As measured, La4Pb3 (I-43d) has a volume of 33.81 Å³/atom (diffraction). Calculations on the La-Pb compound La4Pb3 in I-43d with r2SCAN yield an average volume per atom of 35 Å³ per atom.
Calculations on TaNbNF7 in Ima2 with r²SCAN+rVV10 yield an average volume per atom of 14 Å³ per atom.
Calculations on PaHfTc2 in Fm-3m with r2SCAN yield an average volume per atom of 19 Å³ per atom.
Calculations on monoclinic CaFeO3 with HSE06 yield an average volume per atom of 11 Å³ per atom.
With r²SCAN+rVV10, we obtain for NaSH in P63mc an average volume per atom of 22 Å³ per atom.
Calculations on MoReB2 (molybdenum rhenium boride) in I41md with r2SCAN yield an average volume per atom of 10 Å³ per atom.
Calculations on Li2SbAsTe4 in R-3m with r²SCAN+rVV10 yield an average volume per atom of 27 Å³ per atom.
With r²SCAN+rVV10, we obtain for Pd2Hg in Cmmm an average volume per atom of 16 Å³ per atom.
Calculations on Ca3Sb (calcium antimonide) in P63/m with r2SCAN yield an average volume per atom of 36 Å³ per atom.
Calculations on Gd2Ni3B6 (gadolinium nickel boride) in Cmmm with r2SCAN yield an average volume per atom of 11 Å³ per atom.
Calculations on KGa2H2Te in Cm with r2SCAN yield an average volume per atom of 24 Å³ per atom.
With r2SCAN, we obtain for Ag3Cl4 (silver chloride) in Pm-3m an average volume per atom of 22 Å³ per atom.
With PBE, we obtain for InZrS2 (indium zirconium sulfide) in R-3m an average volume per atom of 24 Å³ per atom.
In the lab, SrS (Fm-3m) shows a volume of 27.27 Å³/atom (diffraction). Calculations on CsCl-type SrS with HSE06 yield an average volume per atom of 24 Å³ per atom.
With r2SCAN, we obtain for CsCl-type ScCd an average volume per atom of 22 Å³ per atom.
Calculations on the Li-Pb compound Li8Pb5 in I4/mmm with PBE yield an average volume per atom of 21 Å³ per atom.
Calculations on the Zr-Pd-Pt-Sn compound Zr3PdPt2Sn3 in P3m1 with r²SCAN+rVV10 yield an average volume per atom of 21 Å³ per atom.
With r2SCAN, we obtain for YAlSeO6 in P312 an average volume per atom of 11 Å³ per atom.
Calculations on the Rb-K-Zn-Pb compound RbKZnPb in P21/m with r²SCAN+rVV10 yield an average volume per atom of 37 Å³ per atom.
With r²SCAN+rVV10, we obtain for Hg2Zn2(SO4)3 in C2 an average volume per atom of 13 Å³ per atom.
In experiments on BiI (C2/m), the volume is 39.78 Å³/atom (diffraction). With r²SCAN+rVV10, we obtain for β-BiI in C2/m an average volume per atom of 41 Å³ per atom.
Calculations on Sm2O2(SO4) in C2/c with r2SCAN yield an average volume per atom of 12 Å³ per atom.
With r2SCAN, we obtain for Pd3CuH4 (palladium copper hydride) in Pm-3m an average volume per atom of 8 Å³ per atom.
Calculations on Ba2FeAuO5 (barium iron gold oxide) in Pmmm with r2SCAN yield an average volume per atom of 15 Å³ per atom.